At the DFT-r2SCAN level, rhombohedral Ge<sub>3</sub>Si in R3m, No. 160 (+3% biaxial strain in the (0001) plane) (remark: without LO-TO splitting) shows a highest zone-center phonon of 395 cm-1.
At the DFT-r2SCAN level, cubic MnFe<sub>2</sub>Si (manganese iron silicide) in Fm-3m, No. 225 (-1.6% biaxial strain in the (110) plane) shows a lowest optical phonon at the zone centre (negative if imaginary) of 274.2 cm⁻¹.
According to PET-MAD-S 1.6 (machine-learned potential), trigonal AlIn<sub>2</sub>NP<sub>2</sub> in P3m1, No. 156 has a formation energy of -0.4 eV/atom.
At the DFT-r2SCAN level, monoclinic Cd<sub>2</sub>PbSSe<sub>2</sub> in Cm, No. 8 (remark: doubtful) shows a hole mass (harmonic mean over directions) of 0.977 m_e.
At the PET-MAD-S 1.6 (machine-learned potential) level, rhombohedral Al<sub>5</sub>As<sub>4</sub>Bi<sub>3</sub>In<sub>2</sub> in R3m, No. 160 shows a shear modulus (Hill average) of 26.87 GPa, a Young's modulus (Hill average) of 68.94 GPa, an elastic constant C11 of 90.65 GPa, an elastic constant C12 of 33.75 GPa, an elastic constant C13 of 30.84 GPa and an elastic constant C33 of 105.0 GPa.
At the DFT-HSE06 level, orthorhombic TiVNb<sub>2</sub>O<sub>8</sub> (titanium vanadium niobium oxide) in Immm, No. 71 (remark: doubtful: the cell and its end members may not have kept one structure) shows an energy of mixing from VNbO4 and TiNbO4 in the Cmm2 structure of -27.29 meV/atom.
According to TASK, tetragonal C<sub>4</sub>CdHgN<sub>4</sub>S<sub>4</sub> in I-4, No. 82 (+3% uniaxial strain along [100], other dimensions held) has a theoretical band gap of 3.2 eV. In experiments on unstrained C4CdHgN4S4 (I-4), the band gap is 3.27 eV.
At the DFT-r2SCAN level, tetragonal CsMg<sub>4</sub>As<sub>3</sub> (cesium magnesium arsenide) in P4/mmm, No. 123 shows a theoretical smallest direct gap of 1.721 eV.
At the r2SCANh level, NaInTe2 in I-42d shows a theoretical smallest direct gap of 2.290 eV.
According to DFT-r2SCAN, rhombohedral BiInO<sub>6</sub>SbSc in R3, No. 146 (at 4 GPa) has a lowest optical phonon at the zone centre (negative if imaginary) of 88.72 cm⁻¹, a mean electronic relative permittivity of 5.097, a long-wavelength refractive index (mean over directions) of 2.258 and a birefringence (extraordinary less ordinary index) of -0.103.
At the LAK level, tetragonal intermetallic NbMoPd in P4/nmm, No. 129 shows a density of states within about 0.2 eV of the Fermi level of 0.595 states/eV per atom.
According to DFT-PBEsol, AuBa2N in R3m has a formation energy of -0.5 eV/atom.
At the DFT-r2SCAN level, tetragonal intermetallic MoRh<sub>3</sub>Al<sub>2</sub> in P4/mmm, No. 123 shows a volume of 14 Å³/atom.
According to DFT-PBEsol, tetragonal YRh<sub>2</sub>NiB (yttrium rhodium nickel boride) in P4/mmm, No. 123 (-2% uniaxial strain along [100]) has a volume of 14 Å³/atom.
According to DFT-PBEsol, tetragonal Ge<sub>13</sub>Si in I-4m2, No. 119 has an elastic constant C44 of 60.74 GPa, a Poisson's ratio (Hill average) of 0.210, a Vickers hardness (empirical estimate) of 7.498 GPa, a longitudinal speed of sound in a polycrystal of 5.149 km/s, a transverse speed of sound in a polycrystal of 3.120 km/s and an elastic Debye temperature of 363.1 K.
According to DFT-HSE06, monoclinic Li<sub>2</sub>TlRhO<sub>4</sub> (lithium thallium rhodium oxide) in P2/m, No. 10 has a formation energy of -1.2 eV/atom.
According to SevenNet-0 (machine-learned potential), VB2 in R-3m has a volume of 9 Å³/atom. Experimentally, VB2 (P6/mmm) has a volume of 7.82 Å³/atom (diffraction).
At the PET-OMAD-S (machine-learned potential) level, trigonal AsHgSb in P3m1, No. 156 shows a formation energy of 0.0 eV/atom.
At the mBJ level, rhombohedral sodium indate in R-3m, No. 166 (remark: doubtful) shows a hole mass (harmonic mean over directions) of 1.835 m_e.
According to AM05, ReMo2Mn in F-43m (remark: not the ground state) has a magnetic moment of 0.5 μB/atom.
According to DFT-r2SCAN, tetragonal K<sub>2</sub>SrSnTe<sub>4</sub> (potassium strontium tin telluride) in I-42m, No. 121 has a lowest optical phonon at the zone centre (negative if imaginary) of 50.04 cm⁻¹.
At the DFT-r2SCAN level, TaNb2HfN4 in Pmm2 (on the lattice of TaNb2VN4) shows a theoretical band gap of 0.0 eV.
At the DFT-r2SCAN level, SiC in P42/mnm (-2% uniaxial strain along [100]) (remark: without LO-TO splitting) shows a highest zone-center phonon of 938 cm-1. Experiment gives unstrained SiC (3-layer polytype, F-43m) a highest zone-centre phonon of 795 cm⁻¹ (Raman).
According to DFT-r2SCAN, tetragonal MgZnTe<sub>2</sub> (magnesium zinc telluride) in P-4m2, No. 115 (+1.5% biaxial strain in the (100) plane) has a lattice constant c of 6.432 Å, a density of 4.516 g/cm³, a mean distance to the nearest neighbour of 2.711 Å, a shortest distance from Te to its first shell of neighbours of 2.676 Å, a longest distance from Te to its first shell of neighbours of 2.805 Å and a strain normal to the (100) plane of -1.053 %.